tetragonal Ba1 Hf2 O6 Sr1 [I-42m] was studied in PBE+U, where its electron effective mass equals 0.63 m_e.
monoclinic Al5 In2 P2 Sb5 [Cm] was studied in PET-OMat-S (machine-learned potential), where its E_f equals -0.20 eV atom⁻¹.
Within r2SCAN+D3(BJ), PbCuTe2 [P4/mmm] is found to have a computed band gap of 0.00 eV.
trigonal Co1 Ru5 [P-3m1] was studied in GGA-PBE, where its E_f equals 0.05 eV atom⁻¹.
Within LDA (VWN), CsCl-type TiCo (uniaxial strain ε = -2.25% along [111]) (remark: doubtful) is found to have an average DOS within approximately ±0.2 eV of the Fermi level of 1.384 states/eV per atom and an average Fermi velocity of 3.193 10⁵ m/s.
Within SevenNet-0 (machine-learned potential), hexagonal N2 W1 [P-6m2] (uniaxial strain ε = +1% along [1-100]) is found to have a volume per atom of 9.7 Å³/atom. When unstrained N2 W1 (R-3m) is measured, the volume is 13.18 Å³/atom (diffraction).
Within GGA-PBEsol, trigonal Al1 Cu2 Ga1 O4 [P-3m1] is found to have a min. optical phonon freq. at Γ (imag. as negative) of 60.93 cm-1.
In5Bi3 [R3m] was studied in GGA-PBE, where its D_calc equals 8.155 g/cc, its ⟨dNN⟩ equals 3.169 Å, its lattice parameter c equals 10.84 Å and its mean distance between the indium site and the 3 closest atoms equals 3.209 Å.